As measured, undoped HgO (Pnma) has a band gap of 2.2 eV. Ir at the Hg position (Ir_Hg) in cinnabar-type HgO (8.33% Ir) was studied in DD-r2SCANH (remark: doubtful), where its calculated widest gap near the Fermi level equals 0.784 eV.

When GaS (beta, hexagonal layered, P63/mmc) is measured, the band gap is 2.62 eV (single crystal, 10 K, optical transmission). orthorhombic GaS in Pnnm, orthorhombic was studied in DFT-HSE06, where its calculated widest gap near the Fermi level equals 2.646 eV and its calculated gap between filled and empty levels equals 2.646 eV.

Within DFT-HSE06, monoclinic BeHg2Te3 in Cm, monoclinic is found to have a calculated widest gap near the Fermi level of 1.161 eV and a calculated gap between filled and empty levels of 1.161 eV.

Within HISS, SrI2-type EuI2 is found to have a calculated widest gap near the Fermi level of 3.993 eV, a calculated gap between filled and empty levels of 3.993 eV and a largest spin moment on one atom of 6.983 μB.

Within DFT (LDA), orthorhombic B4N3P in Amm2, orthorhombic is found to have a calculated widest gap near the Fermi level of 0.538 eV and a calculated gap between filled and empty levels of 0.538 eV.

Within DFT-HSE06, a neutral Zn antisite on the Cd site (Zn_Cd) in monoclinic Cd2SnZn2Te5 in Cm, monoclinic (30-atom cell) is found to have a calculated widest gap near the Fermi level of 1.460 eV and a calculated gap between filled and empty levels of 1.460 eV.

In experiments on undoped CaO (NaCl type, Fm-3m), the band gap is 7.0 eV (approximate value). Within DFT-HSE06, Sc at the Ca position (Sc_Ca) in CaO (12.5% Sc) is found to have a calculated widest gap near the Fermi level of 4.747 eV and a calculated gap between filled and empty levels of 0.000 eV.

Ti at the Al position (Ti_Al) (site 2 of 3) in monoclinic In2Ga3Al3P8 in Pm, monoclinic (1 in 6) was studied in DD-r2SCANH (remark: doubtful), where its calculated widest gap near the Fermi level equals 1.308 eV.

Within DFT-r2SCAN, B substituting for C (site 1 of 2) in K3ReC4N4O2 in P-1 (1 in 8) is found to have a calculated widest gap near the Fermi level of 1.839 eV and a calculated gap between filled and empty levels of 0.672 eV.

Sn at the Pb position (Sn_Pb) in triclinic Na2Pb2S3 in P-1, triclinic (1 in 10) was studied in DFT-HSE06, where its calculated widest gap near the Fermi level equals 1.809 eV and its calculated gap between filled and empty levels equals 1.809 eV.

N at the O position (N_O) (4-fold site) in orthorhombic NaUO3 in Pnma, orthorhombic (1 in 24) was studied in DFT-r2SCAN, where its calculated widest gap near the Fermi level equals 1.198 eV and its calculated gap between filled and empty levels equals 0.000 eV.

Experimentally, undoped CuInTe2 (I-42d) has a band gap of 0.95 eV. Within HSEsol, Ag at the Cu position (Ag_Cu) in chalcopyrite CuInTe2 (1 in 8) is found to have a calculated widest gap near the Fermi level of 1.042 eV and a calculated gap between filled and empty levels of 1.042 eV.

Within mBEEF, a neutral missing H atom (v_H) (6-fold site) in tetragonal Cs3PdH5 in P4/mbm, tetragonal (36-atom cell) is found to have a calculated widest gap near the Fermi level of 2.420 eV and a calculated gap between filled and empty levels of 0.354 eV.

As measured, undoped BiTaO4 (phase not stated) has a band gap of 2.7 eV. A neutral missing Ta atom (v_Ta) in orthorhombic BiTaO4 in Pnc2, orthorhombic (24-atom cell) was studied in SCAN, where its calculated widest gap near the Fermi level equals 1.702 eV and its calculated gap between filled and empty levels equals 0.000 eV.

Within PBE0, rhombohedral Sn3GeSi2N8 in R3m, rhombohedral is found to have a calculated widest gap near the Fermi level of 3.201 eV and a calculated gap between filled and empty levels of 3.201 eV.

Within optB88-vdW, W at the Si position (W_Si) (site 1 of 3) in HP2-SiS2 (1 in 12) (remark: doubtful) is found to have a calculated widest gap near the Fermi level of 1.173 eV.

Experimentally, undoped AgF (Fm-3m) has a band gap of 2.8 eV (4.8 K). Within r2SCAN+D3(BJ)-ATM, Cd at the Ag position (Cd_Ag) in hexagonal AgF in P63/mmc, hexagonal (1 in 18) is found to have a calculated widest gap near the Fermi level of 0.200 eV and a calculated gap between filled and empty levels of 0.000 eV.

monoclinic GaCl in C2/m, monoclinic was studied in HSE06+D3(BJ), where its calculated widest gap near the Fermi level equals 1.267 eV and its calculated gap between filled and empty levels equals 1.267 eV.

A neutral O vacancy (site 1 of 2) in Ti2VO6 in P42/mnm (36-atom cell) was studied in HSE03 (remark: doubtful), where its calculated widest gap near the Fermi level equals 0.676 eV.

In experiments on undoped ZrS3 (monoclinic, P21/m), the optical gap is 2.17 eV (single crystal, optical transmission). Within DFT (LDA), Fe at the S position (Fe_S) (site 1 of 3) in monoclinic ZrS3 in P21/m, monoclinic (2.78% Fe) is found to have a calculated widest gap near the Fermi level of 0.377 eV and a calculated gap between filled and empty levels of 0.377 eV.

Within r2SCANh, Cr at the Si position (Cr_Si) in tetragonal Ag4SiO4 in P42/n, tetragonal (1 in 4) is found to have a calculated widest gap near the Fermi level of 1.489 eV, a calculated gap between filled and empty levels of 1.489 eV, a net spin moment of the cell of 2 μB and a largest spin moment on one atom of 1.825 μB.

orthorhombic Cd8S7Se in Pmm2, orthorhombic was studied in HSE12, where its calculated widest gap near the Fermi level equals 2.249 eV and its calculated gap between filled and empty levels equals 2.249 eV.

Within r2SCAN+D3(BJ)-ATM, Al substituting for Ge in MgLa2GeO6 in R-3 (1 in 4) is found to have a calculated widest gap near the Fermi level of 4.823 eV and a calculated gap between filled and empty levels of 0.000 eV.

Within PBE0, Li at the Cu position (Li_Cu) in monoclinic Sc6Cu2O in P21/c, monoclinic (1 in 8) is found to have a calculated widest gap near the Fermi level of 0.726 eV and a calculated gap between filled and empty levels of 0.726 eV.